{"compound": "Ti₂InC MAX phase", "system": "neutral interstitial C (Cᵢ), 32-atom cell, from the pure elements", "method": "PET-OMAD-S (machine-learned potential)", "energy of formation [eV]": 2.35}
{"compound": "Fe₂Ni", "space_group": "No. 139", "system": "neutral N at an interstitial site (Nᵢ), 27-atom cell, Ni-rich", "method": "PET-OMat-S (machine-learned potential)", "energy of formation [eV]": -0.06}
{"compound": "matlockite-type barium hydride chloride", "system": "neutral interstitial H (Hᵢ), 24-atom cell, from the pure elements", "method": "PBEsol", "energy of formation [eV]": 1.64}
{"compound": "Cd₆ZnS₇", "space_group": "No. 146", "system": "neutral S vacancy (VS) (site 1 of 3), 28-atom cell, from the pure elements", "method": "PBEsol", "energy of formation [eV]": 2.55}
{"compound": "W₂SSe₃", "space_group": "No. 156", "system": "neutral antisite S on the W sublattice (SW) (next to 6 Se), 24-atom cell, from the pure elements", "method": "PET-MAD-S 1.6+D3(BJ) (machine-learned potential)", "energy of formation [eV]": 4.48}
{"compound": "Cu₂CdSiSe₄", "space_group": "No. 82", "system": "neutral interstitial Se (Seᵢ), 32-atom cell, from the pure elements", "method": "PBEsol", "energy of formation [eV]": 1.88}
{"compound": "hafnium ditelluride", "space_group": "No. 164", "system": "neutral antisite Te on the Hf sublattice (TeHf), 27-atom cell, Hf-rich", "method": "PBE+D3(BJ)", "energy of formation [eV]": 4.49}
{"compound": "Ga₂Al₃Sb₅", "space_group": "No. 160", "system": "neutral O at an interstitial site (Oᵢ), 30-atom cell, from the pure elements", "method": "PBE", "remark": "doubtful", "energy of formation [eV]": -2.45}
{"compound": "tungsten", "system": "neutral single vacancy (VW), 32-atom cell, from the pure elements", "method": "PET-OMAD-S (machine-learned potential)", "energy of formation [eV]": 3.48, "lab value": "W (Im-3m): vacancy formation energy 3.7 eV (quenched-in residual resistivity)"}
{"compound": "A15 Nb₃Ir", "system": "neutral antisite Nb on the Ir sublattice (NbIr), 32-atom cell, Nb-rich", "method": "BLYP", "remark": "doubtful: it includes the strain energy of another functional's geometry", "energy of formation [eV]": 0.50}
{"compound": "stishovite (silicon dioxide)", "system": "neutral Si vacancy (VSi), 24-atom cell, Si-rich", "method": "r2SCAN+rVV10", "remark": "doubtful: it includes the strain energy of another functional's geometry", "energy of formation [eV]": 15.14}
{"compound": "GeBi₃SbTe₇", "space_group": "No. 156", "system": "neutral Te vacancy (VTe) (site 7 of 7), 36-atom cell, from the pure elements", "method": "r²SCAN", "remark": "doubtful: it includes the strain energy of another functional's geometry", "energy of formation [eV]": 1.82}
{"compound": "Ga₃AlP₃As", "space_group": "No. 160", "system": "neutral P vacancy (VP) (site 3 of 3), 32-atom cell, from the pure elements", "method": "LDA", "remark": "doubtful: it includes the strain energy of another functional's geometry", "energy of formation [eV]": 3.35}
{"compound": "CdZnGe2O6", "space_group": "R3", "system": "neutral Ge vacancy (site 2 of 2), 40-atom cell, from the pure elements", "method": "PET-OMat-S (machine-learned potential)", "energy of formation [eV]": 9.22}
{"compound": "W₂Mo₂STe₇", "space_group": "No. 6", "system": "neutral Te vacancy (VTe) (site 6 of 7), 24-atom cell, from the pure elements", "method": "rev-vdW-DF2", "energy of formation [eV]": 2.60}
{"compound": "Bi₄Sb₂Te₅Se", "space_group": "No. 156", "system": "neutral antisite Sb on the Bi sublattice (SbBi) (site 3 of 4), 36-atom cell, from the pure elements", "method": "PBE+D3(BJ)", "energy of formation [eV]": 0.29}
{"compound": "TiAl2", "space_group": "Cmcm", "system": "neutral Al vacancy (next to 6 Al and 6 Ti), 36-atom cell, Ti-rich", "method": "PBEsol", "energy of formation [eV]": 1.75}
{"compound": "C15 ZrV₂", "system": "neutral antisite Zr on the vanadium sublattice (Zr_V), 24-atom cell, V-rich", "method": "r²SCAN", "energy of formation [eV]": 0.34}
{"compound": "ZrNCl", "space_group": "R-3m", "system": "neutral Cl vacancy, 24-atom cell, from the pure elements", "method": "LDA", "remark": "doubtful: it includes the strain energy of another functional's geometry", "energy of formation [eV]": 3.84}
{"compound": "In₂GaAs₃", "space_group": "No. 156", "system": "neutral Ga vacancy (VGa), 24-atom cell, from the pure elements", "method": "RPBE", "remark": "doubtful: it includes the strain energy of another functional's geometry", "energy of formation [eV]": 2.84}
{"compound": "AuAlC₂N₄", "space_group": "No. 12", "system": "neutral N vacancy (VN) (site 1 of 2), 24-atom cell, from the pure elements", "method": "PBE", "energy of formation [eV]": 2.43}
{"compound": "In₃GaP₃As", "space_group": "No. 160", "system": "neutral P vacancy (VP) (next to 4 In), 32-atom cell, from the pure elements", "method": "PBEsol", "energy of formation [eV]": 2.23}
{"compound": "rhombohedral gallium trifluoride", "system": "neutral Ga vacancy (VGa), 32-atom cell, F-rich", "method": "PBE", "energy of formation [eV]": 3.28}
{"compound": "GST124", "space_group": "No. 166", "system": "neutral Te vacancy (VTe) (next to 3 Ge and 3 Te), 28-atom cell, from the pure elements", "method": "PBEsol", "energy of formation [eV]": 1.00}
{"compound": "V", "space_group": "Im-3m", "system": "neutral V vacancy, 32-atom cell, from the pure elements", "method": "PBEsol", "energy of formation [eV]": 2.50, "lab value": "V (Im-3m): vacancy formation energy 2.07 eV (by positron annihilation)"}
{"compound": "CaZrNb₂O₈", "space_group": "No. 5", "system": "neutral O vacancy (VO) (site 3 of 4), 24-atom cell, from the pure elements", "method": "SevenNet-0 (machine-learned potential)", "energy of formation [eV]": 5.24}
{"compound": "InBSbAs", "space_group": "P3m1", "system": "neutral As-on-Sb antisite, 36-atom cell, from the pure elements", "method": "MACE-MPA-0 (machine-learned potential)", "energy of formation [eV]": 0.28}
{"compound": "In₂AlP₃", "space_group": "No. 164", "system": "neutral antisite In on the P sublattice (InP) (next to 6 In), 24-atom cell, from the pure elements", "method": "PET-MAD-S 1.6 (machine-learned potential)", "energy of formation [eV]": 0.96}
{"compound": "HfPd2", "space_group": "I4/mmm", "system": "neutral Hf vacancy, under +2.4% of biaxial strain in the (001) plane, 27-atom cell, Pd-rich", "method": "r²SCAN", "remark": "doubtful: it includes the strain energy of another functional's geometry", "energy of formation [eV]": 2.38}
{"compound": "SnSi₇", "space_group": "No. 6", "system": "neutral antisite Si on the Sn sublattice (SiSn), under -1% of biaxial strain in the (001) plane ({10-10} on the underlying hexagonal axes), 32-atom cell, Sn-rich", "method": "PBE", "remark": "doubtful: it includes the strain energy of another functional's geometry", "energy of formation [eV]": -1.06}
{"compound": "SnGe₇Si₄", "space_group": "No. 156", "system": "neutral Ge vacancy (VGe) (site 2 of 7), 36-atom cell, from the pure elements", "method": "SevenNet-0 (machine-learned potential)", "energy of formation [eV]": 0.35}
{"compound": "InGa₂Al₃N₆", "space_group": "No. 8", "system": "neutral Ga vacancy (VGa) (site 2 of 2), 36-atom cell, from the pure elements", "method": "PBE", "energy of formation [eV]": 6.94}